First-principles data

| compound | symmetry | case | theory | incompressibility [GPa] | lab value |
|---|---|---|---|---|---|
| MnFe3Co2Ni2 | Fmmm | - | PET-OMat-S (machine-learned potential) | 167 | - |
| InGa₃Te₄ | P3m1 | - | PET-MAD-S 1.6+D3(BJ) (machine-learned potential) | 28 | - |
| In₂B₂P₃As | Pmm2 | - | PET-MAD-S 1.6 (machine-learned potential) | 96 | - |
| Al2PAs | P3m1 | on the lattice of Ga2PAs | PET-OMAD-S (machine-learned potential) | 80 | - |
| 6H-ZnSe | P6₃mc | initial symmetry P63mc | Stillinger-Weber (force field) | 63 | ZnSe (F-43m): bulk modulus 62.4 GPa |
| MgBi₂TiO₆ | R3̄ | - | MACE-MPA-0 (machine-learned potential) | 99 | - |
| TiPtSi | F-43m | - | DFT (PBE) | 165 | - |
| zincblende SiGe | F4̄3m | - | r²SCAN+rVV10 | 86 | - |
| Sr2TiFeO6 | P4/mmm | - | PET-OMat-S (machine-learned potential) | 139 | - |
| Pt | Fm-3m | - | DFT (PBE) | 253 | bulk modulus 282.7 GPa (fcc, 300 K) |
| Sn₃CGe₂ | P3m1 | - | DFT (PBE) | 56 | - |
| NbWMo₂S₈ | Pmm2 | - | rev-vdW-DF2 | 64 | - |
| Lu₂ZnS₄ | Fd3̄m | at the lattice parameters of Lu₂CdS₄ | MACE-MPA-0 (machine-learned potential) | 47 | - |
| Ni₃Pd | P6₃/mmc | - | MEAM (force field) | 187 | - |
| Hf₅Al₂C₃ | R3̄m | - | SevenNet-0 (machine-learned potential) | 147 | - |
| In₃GaP₄ | P4̄3m | at the lattice parameters of In₃GaAs₄ | PET-OMat-S (machine-learned potential) | 32 | - |